DFT results

* rhombohedral B$_2$CSe [R3m], 2D sheet, 1-layer slab: LAK (remark: doubtful) IP 3.96 eV
* rhombohedral Bi$_2$Te$_3$ [R$\bar{3}$m], 2D sheet, 3-layer stack: vdW-DF-cx hole eff. mass (directional harmonic avg.) 0.392 m₀
* Cd2TeSe [P-4m2], Ga substituting for Cd, 1 in 16: r2SCAN+rVV10 (remark: doubtful) substitutional energy 1.00 eV
* B2 GdAg [Pm-3m]: LAK density of states N(E) averaged over approximately E$_F$ ± 0.4 eV 0.934 states/eV per atom, spin polarization around the Fermi energy 22.97 %, max. atomic spin moment m$_s$ 6.850 μ_B
* CuAu-type NiPt: revPBE magnetic moment 0.56 μB per atom [lab value: Ni0.5Pt0.5 (alloy, Fm-3m): saturation moment per atom = 0.22 μB (average moment per atom)]
* rhombohedral Al$_5$PAs$_3$Sb [R3m], neutral point defect Sb$_{\mathrm{Al}}$ (site 5 of 5), 70-atom supercell, referenced to the pure elements: PBE+D3(BJ) (remark: doubtful: it includes the strain energy of another functional's geometry) E$_{form}$ 2.55 eV
* trigonal Co$_2$Cu(11$\bar{2}$0) surface [P$\bar{3}$m1], film thickness 4.9 Å: MACE-MPA-0 (machine-learned potential) specific surface energy 2.15 J/m^2
* Ir3SnO8 [P2/m], neutral Sn-on-Ir antisite (site 2 of 2), 24-atom cell: GGA-PBEsol avg. 1NN radial relaxation around the defect (+ outward, − inward) 0.070 Å, largest displacement of a host atom 0.095 Å
* EuGe2-type CaSi2 [P-3m1], (11-20) surface, 3.9 Å film: LDA density of states N(E) averaged over approximately E$_F$ ± 0.2 eV 0.362 states/eV per atom
* CdZnSe2 [Cm]: GGA-PBEsol unit-cell edge length a 15.30 Å, unit-cell edge length b 4.128 Å, lattice constant c 7.200 Å, ρ$_{calc}$ 5.529 g/cc, nearest-neighbor distance averaged over all atoms 2.493 Å, cell angle beta (conventional cell) 117.5 deg
* wolframite-type NiWO$_4$: HSEsol (remark: not the ground state) max. atomic spin moment m$_s$ 1.691 μ_B [lab value: ordered moment = 2.25 μB (single crystal, for Ni, single-crystal neutron diffraction)]
* α-quartz GeO$_2$: r²SCAN (remark: doubtful: it includes the strain energy of another functional's geometry) formation energy -1.75 eV/atom [lab value: formation enthalpy = -131.7 kcal/mol, or -1.904 eV/atom (quartz type)]